Sr2ZrHfO6 (space group P4/mmm); GGA-PBEsol; theoretical bandgap energy 3.44 eV
NbSe2, sheet, +3.6% biaxial strain in its plane; GGA-PBE; theoretical bandgap energy 0.00 eV
Sb2Te3 (space group Pnma); PBE+D3(BJ) (remark: doubtful); theoretical bandgap energy 0.34 eV [experimental value: Sb2Te3 (phase not stated): band gap = 0.3 eV (thermal gap, slowly crystallized samples; zero gap also reported)]
Pb2SSe (space group P-4m2); HSE; theoretical bandgap energy 0.84 eV [experimental value: PbS0.5Se0.5 (alloy, Fm-3m): band gap = 0.33 eV (300 K)]
B2 MnPd (space group Pm-3m), ε_[001] = +2%, uniaxial; r²SCAN; theoretical bandgap energy 0.00 eV [experimental value: unstrained MnPd (P4/mmm): band gap = 0 eV (metallic, no gap)]
CeB3C3 (space group R3m), +3% biaxial strain in the (0001) plane; r²SCAN; theoretical bandgap energy 0.00 eV
Hf2WMo3N6 (space group P3m1), P = 1.5 GPa; GGA-PBEsol; theoretical bandgap energy 0.00 eV
W4S5Se3 (space group Pm), +1% (001) biaxial strain; r2SCAN+D3(BJ); theoretical bandgap energy 0.93 eV
Ti6BC3 (space group Amm2); LDA; theoretical bandgap energy 0.00 eV
HfZrO4 (space group P-4m2); GGA-PBE; theoretical bandgap energy 4.27 eV
Nb3WS4Se4, 2D slab; LDA; theoretical bandgap energy 0.00 eV
WCrO6 (space group Pm); GW (G₀W₀@PBE); theoretical bandgap energy 3.71 eV
Zn2SnSiN4 (space group Pc); HSE06@PBE; theoretical bandgap energy 2.47 eV
orthorhombic YbH2, ε_[100] = -2%, uniaxial; HSE (remark: 4f levels left out); theoretical bandgap energy 3.52 eV
LiBiS2 (space group R-3m); HSE06@PBE; theoretical bandgap energy 1.99 eV
δ-MgB2H8, -1% (100) biaxial strain; optB86b-vdW; theoretical bandgap energy 5.35 eV
PbSe (space group Cmcm); GW (G₀W₀@PBE); theoretical bandgap energy 1.15 eV [experimental value: PbSe (cubic, Fm-3m): band gap = 0.28 eV (298 K)]
cubic perovskite PbHfO3; HSE; theoretical bandgap energy 3.53 eV [experimental value: PbHfO3 (perovskite, Pbam): band gap = 3.4 eV (optical measurement)]
HfPtSi (space group Pnma), +2% (001) biaxial strain; GGA-PBE; theoretical bandgap energy 0.00 eV
BN (space group P-6m2), starting model isostructural with WC; HSE; theoretical bandgap energy 0.00 eV [experimental value: BN (hexagonal, P63/mmc): band gap = 5.96 eV]
BaSrTi2O6 (space group Amm2); LDA; theoretical bandgap energy 1.78 eV [experimental value: BaSrTi2O6 (alloy, Pm-3m): band gap = 3.46 eV (film, optical absorption edge)]
Co3NiSb3As5 (space group Pm); r²SCAN; theoretical bandgap energy 0.00 eV
CoNiGeSi (space group Pmmm), P = 12 GPa; GGA-PBEsol; theoretical bandgap energy 0.00 eV
ZnSnO3 (space group C2/m); GGA-PBEsol; theoretical bandgap energy 1.47 eV [experimental value: ZnSnO3 (phase not stated): band gap = 3.5 eV (1e+20 carriers per cm³)]